First-principles data

r²SCAN run on stannite-type Cu₂HgSiTe₄, at 4 GPa finished: theoretical bandgap = 0.4 eV
HSE06+D3 run on triclinic C₁₆H₄F₆P₂Se₂ (space group #2) finished: longest C–X distance (X = first-shell neighbor) = 1.460 Å
BEEF-vdW run on monoclinic AuFO (space group #12) (remark: doubtful: it includes the strain energy of another functional's geometry) finished: formation energy from the elements = -0.3 eV/atom
MACE-MPA-0 (machine-learned potential) run on Ni5IrGe3 (space group Amm2) finished: lowest Γ-point phonon frequency excluding acoustic modes (imaginary reported as negative) = 88.15 cm-1
PBEsol run on tetragonal AgF₄Li₃Sr₄Te₄ (space group #121), -2% uniaxial strain along [110] finished: energy relative to the unstrained structure = 1.957 meV atom⁻¹, σ (uniaxial, tension positive) = -1.458 GPa
SevenNet-l3i5 (machine-learned potential) run on tetragonal CdHgO₂ (space group #129) finished: atomic volume = 14 Å³/atom [experiment: CdHgO2 (C2/m): volume = 15.04 Å³/atom (diffraction)]
HSE06 run on As5P, sheet, +3% biaxial strain in its plane (remark: doubtful) finished: E_vac − E_VBM = 4.7 eV
TM run on tetragonal Ag₂CaGe₂ (space group #139) finished: theoretical bandgap = 0.0 eV